NiAs-type scandium monotelluride, -1% biaxial strain parallel to (112̄0) by DFT-HSE06 => lowest optical phonon at the zone centre (negative if imaginary) 123.8 cm⁻¹
Ca₃BrCl₅ [Amm2, orthorhombic] by DFT (LDA) (remark: doubtful: it includes the strain energy of another functional's geometry) => energy of formation -2.53 eV/atom
Cu₃AgPt [R3m, rhombohedral] by DFT-HSE06 => energy of formation -0.03 eV/atom
Pt₂SnS₄Se₂ [P3m1, trigonal] by HSE06+D3(BJ) => lowest optical phonon at the zone centre (negative if imaginary) 31.55 cm⁻¹
PoSe2 [C2/m] by HLE17 => theoretical band gap 0.85 eV
half-Heusler PtTiGe [F4̄3m, cubic], -0.75% strain applied along the [110] axis by WC => theoretical smallest direct gap 1.750 eV
Ga₄InAs₂Sb₃ [R3m, rhombohedral], +0.75% strain applied along the [0001] axis by DFT-r2SCAN => theoretical band gap 0.00 eV
LiRbO₆ [C2/m, monoclinic] by DFT-HSE06 => lowest optical phonon at the zone centre (negative if imaginary) -233.5 cm⁻¹
PtVHf₂ [P4/mmm, tetragonal] by DFT-HSE06 => volume 17.8 Å³/atom
Al₅InAs₄Sb₂ [P3m1, trigonal] by PET-OMAD-S (machine-learned potential) => energy of formation -0.26 eV/atom
BaLaNi2Sb2 [P-3m1] by DFT-PBEsol (remark: without LO-TO splitting) => top optical phonon 221 cm-1
CdInGaSe2Te2 [C2], at 3 GPa by HISS => theoretical band gap 2.20 eV
AgLuSe₂ [P2/m, monoclinic] by DFT-r2SCAN => hole mass (harmonic mean over directions) 0.324 m_e
GeO2 [C2/m] by DFT-PBEsol => volume 9.9 Å³/atom; vs measured: GeO2 (P42/mnm): volume 9.22 Å³/atom (diffraction)
PbSr₃Se₄ [P4/mmm, tetragonal] by DFT (LDA) => energy of formation -1.72 eV/atom
Sb₂Te₂SeS [P1̄, triclinic] by DFT-r2SCAN (remark: doubtful: this method may have relaxed the cell to another structure than the given one) => volume 32.2 Å³/atom
Au₅Pt [C2/m, monoclinic], at p = 12 GPa by WC => density of states within about 0.2 eV of the Fermi level 0.337 states/eV per atom
ZrRh2 [P63/mmc] by DFT-PBEsol => elastic constant C33 374.5 GPa, elastic constant C44 38.98 GPa, Drude plasma energy (mean over directions) 3.584 eV, Drude plasma energy (in the basal plane) 3.151 eV, Drude plasma energy (along c) 4.322 eV, resistivity times mean free path, ρλ (mean over directions) 16.10 10⁻¹⁶ Ω m²
SnCuHf₂ [P4/mmm, tetragonal] by DFT-r2SCAN => density 11.75 g/cm³, mean distance to the nearest neighbour 2.984 Å, lattice constant a 4.278 Å, lattice constant c 4.162 Å, mean distance from the Hf site to its 12 nearest neighbours 2.998 Å
zinc selenide (ZnSe) [P4₂/mnm, tetragonal] by PBEsol+D3(BJ) => volume 22.8 Å³/atom; vs measured: ZnSe (F-43m): volume 22.55 Å³/atom (diffraction)
SrCuP [P63/mmc], on the lattice of BaCuP by DFT-r2SCAN => lowest optical phonon at the zone centre (negative if imaginary) 73.13 cm⁻¹
La2CdCu [P4/mmm], on the lattice of La2AgCu by DFT-r2SCAN => density of states within about 0.2 eV of the Fermi level 0.861 states/eV per atom, mean Fermi velocity 3.856 10⁵ m/s, Drude plasma energy (mean over directions) 4.227 eV, Drude plasma energy (in the basal plane) 4.207 eV, Drude plasma energy (along c) 4.266 eV, resistivity times mean free path, ρλ (mean over directions) 14.05 10⁻¹⁶ Ω m²
CaLaZnIn [F-43m] by DFT-PBEsol => energy of formation -0.40 eV/atom
Si3As4 [Fd-3m] by PET-MAD-S 1.6 (machine-learned potential) => volume 19.8 Å³/atom
SrRbCO₃F [P6̄m2, hexagonal] by r2SCAN+D3(BJ)-ATM => theoretical smallest direct gap 4.802 eV
AuAg₃S₂ [R3̄m, rhombohedral] by DFT-HSE06 => theoretical band gap 2.79 eV
Al₃GaZn₂Ta₆ [C2, monoclinic] by BEEF-vdW => energy of formation -0.14 eV/atom
aluminum antimonide (AlSb) [P4₂/mnm, tetragonal] by optB88-vdW (remark: without LO-TO splitting) => top optical phonon 320 cm-1; vs measured: AlSb (F-43m): highest zone-centre phonon 319 cm⁻¹ (infrared reststrahlen reflectivity)
Au₂RaI₆ [I4/mmm, tetragonal] by PET-MAD-S 1.6 (machine-learned potential) => shear modulus (Hill average) 8.06 GPa, Young's modulus (Hill average) 21.99 GPa, Poisson's ratio (Hill average) 0.365, longitudinal speed of sound in a polycrystal 2.398 km/s, transverse speed of sound in a polycrystal 1.105 km/s, elastic Debye temperature 109.7 K
Sn₃Mg₄GeSb₈ [P1, triclinic] by PET-OMAD-S (machine-learned potential) (remark: without LO-TO splitting) => top optical phonon 259 cm-1
zinc sulfide (ZnS) [P3m1, trigonal], +2% biaxial strain parallel to (101̄0) by r2SCAN+D3(BJ)-ATM => energy relative to the unstrained cell 6.768 meV/atom, mean in-plane stress, positive in tension 2.759 GPa
Sn2SiS3Se3 [P3m1] by DFT (LDA) (remark: doubtful: the gap is so narrow that the bands may be inverted) => mean electron mass 0.47 m_e